How well do first-principles methods describe Bi2O3 (P21/c)?

### Volume
| source | value | notes |
|---|---|---|
| measured | 16.51 Å³/atom | diffraction |
| measured | 16.47 Å³/atom | diffraction |
| r²SCAN | 18.55 Å³/atom | calculated |

### Density
| source | value | notes |
|---|---|---|
| measured | 9 g/cm³ | bismite |
| r²SCAN | 8.34 g/cm³ | calculated |